Simulation summary

We ran GGA-PBE on Li2GeS3 (Cc) and found that its crystallographic density Dx is 2.432 g/cm^3, its average nearest-neighbor distance ⟨dNN⟩ is 2.281 angstrom, its lattice parameter a is 6.656 angstrom, its lattice constant b is 11.97 angstrom, its cell length c is 6.489 angstrom and its cell angle beta (conventional cell) is 105.2 deg.

We ran GGA-PBE on monoclinic O6ScY3 (Cm) and found that its crystallographic density Dx is 5.085 g/cm^3, its average nearest-neighbor distance ⟨dNN⟩ is 2.183 angstrom, its lattice parameter a is 13.04 angstrom, its lattice constant b is 3.695 angstrom, its cell length c is 6.120 angstrom and its cell angle beta (conventional cell) is 115.5 deg.

Experimentally, Ca2Bi2O5 (P-1) has a density of 6.468 g/cm³ (from XRD lattice parameters). We ran GGA-PBE on Ca2Bi2O5 (P21/c) and found that its crystallographic density Dx is 6.388 g/cm^3, its average nearest-neighbor distance ⟨dNN⟩ is 2.169 angstrom, its lattice parameter a is 7.283 angstrom, its lattice constant b is 6.637 angstrom, its cell length c is 6.346 angstrom and its cell angle beta (conventional cell) is 101.5 deg.

In experiments on ZrS (Fm-3m), a = 5.25 Å (cF8). When rock-salt ZrS (Fm-3m) is calculated with GGA-PBEsol, the crystallographic density Dx is 5.965 g/cm^3, the average nearest-neighbor distance ⟨dNN⟩ is 2.579 angstrom, the lattice parameter a is 5.159 angstrom and the Zr-site bond length averaged over the 6 nearest neighbours is 2.579 angstrom.

When cubic HfMo (Pm-3m) is calculated with r²SCAN, the crystallographic density Dx is 12.58 g/cm^3, the average nearest-neighbor distance ⟨dNN⟩ is 2.866 angstrom, the lattice parameter a is 3.309 angstrom and the Hf-site bond length averaged over the 8 nearest neighbours is 2.866 angstrom.

We ran GGA-PBE on tetragonal Ge2O6TiZr (P4mm) and found that its crystallographic density Dx is 4.558 g/cm^3, its average nearest-neighbor distance ⟨dNN⟩ is 1.961 angstrom, its lattice parameter a is 5.468 angstrom, its cell length c is 4.634 angstrom and its Ge-site bond length averaged over the 12 nearest neighbours is 2.817 angstrom.

When orthorhombic LaLiP2Sn (Pmmm) is calculated with GGA-PBEsol, the crystallographic density Dx is 5.304 g/cm^3, the average nearest-neighbor distance ⟨dNN⟩ is 2.660 angstrom, the lattice parameter a is 4.032 angstrom, the lattice constant b is 4.062 angstrom, the cell length c is 6.241 angstrom and the Sn-site bond length averaged over the 8 nearest neighbours is 2.849 angstrom.

We ran GGA-PBEsol on orthorhombic NbO6Pb2Sc (Pmm2) and found that its crystallographic density Dx is 7.891 g/cm^3, its average nearest-neighbor distance ⟨dNN⟩ is 2.036 angstrom, its lattice parameter a is 3.999 angstrom, its lattice constant b is 8.056 angstrom, its cell length c is 4.234 angstrom and its Sc-site bond length averaged over the 6 nearest neighbours is 2.090 angstrom.

When tetragonal O2SnZn (P4/mmm) is calculated with GGA-PBE, the crystallographic density Dx is 6.507 g/cm^3, the average nearest-neighbor distance ⟨dNN⟩ is 2.364 angstrom, the lattice parameter a is 3.415 angstrom, the cell length c is 4.727 angstrom and the Sn-site bond length averaged over the 6 nearest neighbours is 2.398 angstrom.

Experimentally, SiC (P63mc) has a density of 3.2 g/cm³ (2H wurtzite, single crystal, X-ray density, X-ray diffraction) and a = 3.08 Å (2H, approximate value). When 2H-SiC (P63mc) is calculated with DFT-LDA, the crystallographic density Dx is 3.257 g/cm^3, the average nearest-neighbor distance ⟨dNN⟩ is 1.876 angstrom, the lattice parameter a is 3.064 angstrom, the cell length c is 5.029 angstrom and the shortest Si–X distance (X any atom) is 1.876 angstrom.

We ran PBE+D3(BJ) on monoclinic S2Se6TaW3 (Pm) and found that its crystallographic density Dx is 8.975 g/cm^3, its average nearest-neighbor distance ⟨dNN⟩ is 2.478 angstrom, its lattice parameter a is 5.694 angstrom, its lattice constant b is 3.288 angstrom, its cell length c is 12.56 angstrom and its cell angle beta (conventional cell) is 90.04 deg.

Measurements on RuTi (Pm-3m) find a = 3.06 Å. We ran GGA-PBEsol on CsCl-type RuTi and found that its crystallographic density Dx is 8.763 g/cm^3, its average nearest-neighbor distance ⟨dNN⟩ is 2.637 angstrom, its lattice parameter a is 3.045 angstrom and its Ti-site bond length averaged over the 8 nearest neighbours is 2.637 angstrom.

We ran GGA-PBE on FePdGeSi (P21) and found that its crystallographic density Dx is 8.137 g/cm^3, its average nearest-neighbor distance ⟨dNN⟩ is 2.368 angstrom, its lattice parameter a is 4.739 angstrom, its lattice constant b is 4.716 angstrom, its cell length c is 4.810 angstrom and its cell angle beta (conventional cell) is 93.15 deg.

When monoclinic Bi4Cs4NiPd (C2/m) is calculated with GGA-PBEsol, the crystallographic density Dx is 6.586 g/cm^3, the average nearest-neighbor distance ⟨dNN⟩ is 3.008 angstrom, the lattice parameter a is 14.88 angstrom, the lattice constant b is 7.654 angstrom, the cell length c is 6.787 angstrom and the cell angle beta (conventional cell) is 91.30 deg.

We ran GGA-PBEsol on tetragonal Al3W (I4/mmm) and found that its crystallographic density Dx is 7.348 g/cm^3, its average nearest-neighbor distance ⟨dNN⟩ is 2.697 angstrom, its lattice parameter a is 3.815 angstrom, its cell length c is 8.223 angstrom and its W-site bond length averaged over the 12 nearest neighbours is 2.769 angstrom.

When cubic GeN8Sn5 (F-43m) (-3% [001] uniaxial strain) is calculated with r²SCAN, the crystallographic density Dx is 7.369 g/cm^3, the average nearest-neighbor distance ⟨dNN⟩ is 2.042 angstrom, the min. Ge–1NN distance is 1.960 angstrom, the maximum distance from Ge to its first-shell neighbors is 1.960 angstrom and the mean strain normal to the load axis is 0.986 %.